Calculated properties

[rVV10] orthorhombic SnSe (tin selenide) (#42), at 4 GPa: volume = 27 Å³/atom; vs lab value: SnSe (Fm-3m) at ambient pressure: volume 27.27 Å³/atom (diffraction)
[r²SCAN+SOC] Li2HfZn3 (P4/mmm): volume = 15 Å³/atom
[PBEsol] tetragonal ordered Sr0.5Ca0.5O (#123), at 4 GPa: volume = 15 Å³/atom
[LDA] chalcopyrite magnesium germanium phosphide: volume = 21 Å³/atom
[PET-OMat-S (machine-learned potential)] La5Ag (P4/mmm), +3% biaxial strain in the (110) plane: volume = 35 Å³/atom
[r2SCAN] orthorhombic LaHfC (#59): volume = 22 Å³/atom
[HSE06] Sr2Ag2Al (Immm): volume = 28 Å³/atom
[LDA] monoclinic B2Al2NAsP2 (#5): volume = 13 Å³/atom
[r²SCAN+rVV10] Pt2Mo-type VNi2 (#71), +3% uniaxial strain along [001]: volume = 11 Å³/atom; vs lab value: unstrained VNi2 (Immm): volume 11.57 Å³/atom (diffraction)
[sX-LDA] trigonal ZrSn2S3Se3 (#156), +1.5% uniaxial strain along [11-20]: volume = 24 Å³/atom
[optB88-vdW] cubic ZrCoZnIn (#216): volume = 16 Å³/atom
[PET-OMat-S (machine-learned potential)] tetragonal SrCdBiF (#129), -1% uniaxial strain along [110]: volume = 26 Å³/atom
[r²SCANh] rhombohedral FeAuF6 (#148): volume = 13 Å³/atom
[r²SCAN+D3(BJ)-ATM] Ba3SiSeS3O (R3m): volume = 28 Å³/atom
[PBEsol] trigonal PtTeSe (#156) (remark: doubtful: it relaxed to a cell whose proportions differ from the given one's by over 8%): volume = 22 Å³/atom
[PBEsol] rhombohedral YTi2 (#166): volume = 21 Å³/atom
[LDA] monoclinic SrPdAuSiGe (#5): volume = 19 Å³/atom
[HSE06] tetragonal Ti2VSi2 (#127): volume = 14 Å³/atom
[PBEsol] Tl2VF6 (Fm-3m), +1.6% uniaxial strain along [111]: volume = 17 Å³/atom
[TM] trigonal Pt2AgGa2 (#164): volume = 17 Å³/atom
[HSE06] monoclinic LuHfGe4 (#6): volume = 19 Å³/atom
[PBEsol] monoclinic Ba2Cu2HfSe3S2 (#12): volume = 23 Å³/atom
[HSE06] Sn5SSeTe3 (Cm): volume = 30 Å³/atom
[optB88-vdW] tetragonal CaAuZn2Pb (#107): volume = 23 Å³/atom